First-principles data

yttrium trialuminide (YAl<sub>3</sub>) in #225 / r2SCAN meta-GGA / volume per atom 20 Å3/atom
orthorhombic AuTe₂Cl in No. 63, +1% uniaxial strain along [100] / DFT (PBE) / volume per atom 28 Å3/atom [observed: unstrained AuTe2Cl (Cmcm): volume = 26.16 Å³/atom (diffraction)]
Sn<sub>2</sub>Ge<sub>2</sub>SSe<sub>3</sub> in #6 / rev-vdW-DF2 / volume per atom 25 Å3/atom
cubic cobalt hexafluorozirconate in #225 / r2SCAN+rVV10 / volume per atom 16 Å3/atom [observed: volume = 15.93 Å³/atom (diffraction)]